{"compound": "hexagonal silicon carbide (SiC)", "space_group": "P6₃/mmc", "method": "r2SCAN", "remark": "doubtful: it includes the strain energy of another functional's geometry", "relative energy vs. the R3m polymorph [meV/atom]": 862.3}
{"compound": "hexagonal CuMo", "space_group": "P6̄m2", "method": "PBE", "D(E) averaged from about 0.2 eV below to about 0.2 eV above EF [states/eV per atom]": 0.709, "avg. Fermi velocity vF [10⁵ m/s]": 5.762}
{"compound": "ordered Sn₀.₅Ge₀.₅Se", "system": "sheet, in-plane εxx = εyy = +1.2%", "method": "GLLB-SC", "hole effective mass (harmonic mean over directions) [mₑ]": 0.419}
{"compound": "SnSi7", "space_group": "P-43m", "method": "r2SCAN", "Voigt–Reuss–Hill shear modulus [GPa]": 59.62, "Young's modulus E in the Hill approximation [GPa]": 145.5, "C11 [GPa]": 147.9, "C12 [GPa]": 56.16, "C44 [GPa]": 71.06, "νH": 0.220}
{"compound": "wurtzite aluminum antimonide", "system": "biaxially strained by +2% in the (101̄0) plane, cell otherwise fixed", "method": "PBE", "remark": "without LO-TO splitting", "top zone-centre optical mode [cm-1]": 296, "lab value": "unstrained AlSb (F-43m): highest zone-centre phonon = 319 cm⁻¹ (infrared reststrahlen reflectivity)"}
{"compound": "hexagonal ordered AlSe₀.₅S₀.₅", "space_group": "P6̄m2", "system": "ε_biax = -0.75% in the (0001) plane", "method": "PET-OMAD-S+D3(BJ) (machine-learned potential)", "average volume per atom [A^3/atom]": 21.7}
{"compound": "rhombohedral Mn₃PSn", "space_group": "R3̄m", "method": "LDA", "net magnetization [Bohr magnetons per atom]": 0.00}
{"compound": "tetragonal ordered Ga₀.₇₅Al₀.₂₅P", "space_group": "P4̄m2", "system": "at the lattice parameters of Ga₃AlAs₄", "method": "PET-MAD-S 1.6 (machine-learned potential)", "Voigt–Reuss–Hill shear modulus [GPa]": 43.79, "Young's modulus E in the Hill approximation [GPa]": 101.3, "C11 [GPa]": 113.2, "C12 [GPa]": 6.83, "C13 [GPa]": 27.39, "C33 [GPa]": 92.49}
{"compound": "orthorhombic B₃InN₄", "space_group": "Imm2", "method": "PBE+D3(BJ)", "average volume per atom [A^3/atom]": 11.4}
{"compound": "TiSSe", "space_group": "P3m1", "method": "optB88-vdW", "D(E) averaged from about 0.2 eV below to about 0.2 eV above EF [states/eV per atom]": 0.200, "avg. Fermi velocity vF [10⁵ m/s]": 3.251}
{"compound": "cubic CoPt", "space_group": "Pm3̄m", "method": "WC", "D(E) averaged from about 0.2 eV below to about 0.2 eV above EF [states/eV per atom]": 1.693, "avg. Fermi velocity vF [10⁵ m/s]": 2.394, "spin polarization near EF [%]": -81.66, "largest single-site spin moment (m_max) [μB]": 1.859, "lab value": "CoPt (P4/mmm): ordered moment = 1.7 μB (for Co, on a powder)"}
{"compound": "orthorhombic tellurium (Te)", "space_group": "Pmma", "method": "PBE", "remark": "doubtful", "⟨dNN⟩ [Å]": 3.115}
{"compound": "AlInO3", "space_group": "R3c", "system": "-3% uniaxial strain along [11-20]", "method": "LDA", "remark": "without LO-TO splitting", "top zone-centre optical mode [cm-1]": 712}
{"compound": "2H-CuAlO2", "space_group": "P63/mmc", "method": "HSE06", "theoretical lowest direct band-gap energy E_dir [eV]": 3.989}
{"compound": "SnSi4C5", "space_group": "P3m1", "method": "PBE", "average volume per atom [A^3/atom]": 11.6}
{"compound": "ε-FeSi-type nickel monosilicide", "method": "MACE-MPA-0 (machine-learned potential)", "remark": "without LO-TO splitting", "top zone-centre optical mode [cm-1]": 359, "lab value": "NiSi (Pnma): highest zone-centre phonon = 398 cm⁻¹ (film, Raman scattering at room temperature)"}
{"compound": "tetragonal Co₃Fe₂Ni₃", "space_group": "P4mm", "method": "PET-OMat-S (machine-learned potential)", "E_f [eV/atom]": -0.04}
{"compound": "monoclinic ordered Sn₀.₅Si₂Ge₁.₅C", "space_group": "Cm", "method": "PET-OMat-S (machine-learned potential)", "frequency of the lowest Γ-point optical mode (negative values denote imaginary frequencies) [cm-1]": 60.10}
{"compound": "tetragonal Ge₂LaMn₂", "space_group": "I4/mmm", "system": "non-spin-polarized", "method": "PBE", "theoretical electronic band gap [eV]": 0.00}
{"compound": "hexagonal AgC₂KMo₂", "space_group": "P6̄m2", "system": "+1.5% uniaxial deformation along [0001], cell otherwise fixed", "method": "SevenNet-l3i5 (machine-learned potential)", "E_strained − E_unstrained [meV/atom]": 1.813, "uniaxial stress (tension positive) [GPa]": 2.375}
{"compound": "orthorhombic ditungsten carbide", "method": "rev-vdW-DF2", "D(E) averaged from about 0.4 eV below to about 0.4 eV above EF [states/eV per atom]": 0.494}
{"compound": "hexagonal CrK₈O₆", "space_group": "P6₃cm", "method": "PBE+U", "net magnetization [Bohr magnetons per atom]": 0.13}
{"compound": "arsenic (As)", "system": "sheet", "method": "r2SCAN", "E_vac − E_CBM [eV]": 3.74}
{"compound": "TaNbO4", "space_group": "Cmmm", "method": "PBE", "E_f [eV/atom]": -2.58}